Within DFT (PBE), Ag3CuNi2Sn2 (P-4m2) (-0.8% uniaxial strain along [100]) is found to have a volume per atom of 16 Å³ per atom. Within DFT-LDA, NbTi2C2Si (P-6m2) (remark: doubtful: the average over energy may be far from the value at the Fermi level itself, and can even change the other way) is found to have a DOS within ~0.4 eV of EF of 0.370 states/eV per atom. Within PET-OMAD-S (machine-learned potential), AlInGa2Sb4 (Pm) (-0.8% biaxial strain in the (001) plane) is found to have an energy difference ΔE with respect to the unstrained lattice of 1.151 meV atom⁻¹ and a mean biaxial stress (tension positive) of -0.768 GPa. Ni6MoSi6 (P6/mmm) (-1.2% biaxial strain in the (0001) plane) was studied in DFT-LDA (remark: doubtful), where its DOS within ~0.4 eV of EF equals 0.429 states/eV per atom. Within revPBE+D3(BJ), Ga2Al3As5 (I-4m2) (+1.6% biaxial strain in the (001) plane) is found to have an average electron effective mass of 0.11 m₀. TaNb3As2Bi2 (Pmm2) was studied in SevenNet-l3i5 (machine-learned potential) (remark: doubtful: it relaxed to a cell whose proportions differ from the given one's by over 8%), where its bulk modulus K equals 146 GPa. Within DFT-LDA, AgInSe2 (I4/mcm) is found to have a DOS within ~0.2 eV of EF of 0.030 states/eV per atom. Within HSE06 hybrid DFT, TaVNb2O10 (Cm) is found to have a calculated bandgap of 2.3 eV. Hf2ZrBC2 (P3m1) (-1% uniaxial strain along [0001]) was studied in DFT (PBE), where its DOS within ~0.2 eV of EF equals 0.251 states/eV per atom, its energy difference ΔE with respect to the unstrained lattice equals 1.159 meV atom⁻¹ and its σ (uniaxial, tension positive) equals -2.977 GPa. TaZrW2 (P2/m) was studied in r2SCAN+SOC, where its DOS within ~0.2 eV of EF equals 1.031 states/eV per atom and its avg. Fermi velocity vF equals 4.326 10⁵ m/s. Within MEAM (force field), Ti3Ni3Al2 (Pm) (+2% biaxial strain in the (001) plane) is found to have an energy difference ΔE with respect to the unstrained lattice of 7.639 meV atom⁻¹ and a mean biaxial stress (tension positive) of 4.314 GPa. NiSi (Pmmn) was studied in DFT (PBEsol), where its E_form equals -0.5 eV atom⁻¹. Experiment gives NiSi (Pnma) a formation enthalpy of -86.3 kJ/mol. Nd2SbO2 (I4/mmm) (+2% biaxial strain in the (110) plane, other dimensions held) was studied in PET-OMat-S (machine-learned potential), where its energy difference ΔE with respect to the unstrained lattice equals 8.270 meV atom⁻¹ and its mean biaxial stress (tension positive) equals 2.853 GPa. Within HSE06 hybrid DFT, InAlSb2 (P-4m2) is found to have a calculated bandgap of 1.2 eV. Pt3Ni3Sn2 (P-4m2) (-1.6% uniaxial strain along [110]) was studied in DFT (PBEsol), where its volume per atom equals 14 Å³ per atom. 24R-SiC (R3m) (-0.75% uniaxial strain along [11-20]) was studied in DFT-LDA, where its calculated bandgap equals 1.7 eV. Experiment gives unstrained SiC (24-layer polytype, R3m) a band gap of 2.73 eV (optical). HfTiO4 (I-4m2) (-1.2% biaxial strain in the (001) plane) was studied in DFT (PBEsol), where its lowest ω_opt(Γ) (< 0 if imaginary) equals 28.35 cm-1, its one-third of the trace of the high-frequency dielectric tensor equals 5.376, its n_avg (long-wavelength limit, mean over directions) equals 2.319 and its extraordinary minus ordinary refractive index equals -0.146. Experimentally, HfTiO4 (orthorhombic, Pbcn) has a refractive index of 2.08 (film, at 550 nm, as deposited, XPS Hf:Ti 0.48:0.52). Within DFT-LDA, WMoTe4 (P-6m2) is found to have a volume per atom of 24 Å³ per atom. NdMnO3 (Pm-3m) was studied in DFT (PBEsol) (remark: not the ground state), where its volume per atom equals 11 Å³ per atom. Measurements on NdMnO3 (Pnma) find a volume of 11.67 Å³/atom (323 K, diffraction). Within r2SCAN meta-GGA, MgCdZn8Se10 (P3m1) (+3% biaxial strain in the (10-10) plane, other dimensions held) is found to have an average electron effective mass of 0.12 m₀. Within HSE06 hybrid DFT, CdMgSSe (R3m) is found to have a calculated minimum direct band gap of 2.397 eV. Within PET-OMat-S (machine-learned potential), InAlN2 (P3m1) (+3% uniaxial strain along [0001]) is found to have a volume per atom of 13 Å³ per atom. cubic SrFeO3 was studied in CHGNet 0.3.0 (machine-learned potential), where its volume per atom equals 12 Å³ per atom. ScGe2TaO6 (Fm-3m) (at 3 GPa) was studied in TPSS, where its average electron effective mass equals 0.28 m₀.